{"formula": "AlNi4Sc2Si3", "sg": "P-4m2", "xc": "BEEF-vdW", "volume [Å³ per atom]": 14.3}
{"formula": "V5Mn4Cu", "sg": "P4/mmm", "case": "at 3 GPa", "xc": "r2SCAN meta-GGA", "volume [Å³ per atom]": 11.7}
{"formula": "Tl2La4O", "sg": "I4/mmm", "xc": "MACE-MPA-0 (machine-learned potential)", "volume [Å³ per atom]": 29.8}
{"formula": "PtLa2As2", "sg": "P6_3/mmc", "case": "-3% (0001) biaxial strain", "xc": "PET-OMAD-S (machine-learned potential)", "volume [Å³ per atom]": 24.2}
{"formula": "GaHgCl4", "sg": "P-1", "case": "+1.2% [100] uniaxial strain", "xc": "r²SCAN+D3(BJ)", "volume [Å³ per atom]": 26.9}
{"formula": "PdRh2La2Si3", "sg": "Amm2", "xc": "GGA-PBEsol", "volume [Å³ per atom]": 18.7}
{"formula": "Pb3SSeTe", "sg": "P3m1", "xc": "GGA-PBEsol", "volume [Å³ per atom]": 29.0}
{"formula": "MoZrHfS6", "sg": "P312", "xc": "rev-vdW-DF2", "remark": "doubtful: the cells may be in different spin or electronic states, so their differences needn't come from the stated change", "volume [Å³ per atom]": 20.1}
{"formula": "Pb5HgSe6", "sg": "C2/m", "xc": "GFN1-xTB (tight binding)", "volume [Å³ per atom]": 25.5}
{"formula": "W2TaGe", "sg": "Ama2", "xc": "GGA-PBEsol", "volume [Å³ per atom]": 15.6}
{"formula": "NbNiGe2", "sg": "P4/nmm", "case": "moments aligned ferromagnetically", "xc": "GGA-PBEsol", "volume [Å³ per atom]": 14.6}
{"formula": "RhCs3F6", "sg": "C2/m", "case": "+1% [010] uniaxial strain", "xc": "GGA-PBEsol", "volume [Å³ per atom]": 21.0}
{"formula": "Zn3Mg3S4Se2", "sg": "P3m1", "case": "-2% [1-100] uniaxial strain", "xc": "HSE06 hybrid DFT", "volume [Å³ per atom]": 22.2}
{"formula": "SnInAu6", "sg": "Cmmm", "xc": "PET-MAD-S 1.6 (machine-learned potential)", "volume [Å³ per atom]": 19.3}
{"formula": "SnCd2SSe2", "sg": "P-3m1", "xc": "r2SCAN meta-GGA", "volume [Å³ per atom]": 23.5}
{"formula": "SrPtSn", "sg": "P213", "xc": "AM05", "volume [Å³ per atom]": 27.9, "experimental value": "SrPtSn (Pnma): volume = 23.97 Å³/atom (diffraction)"}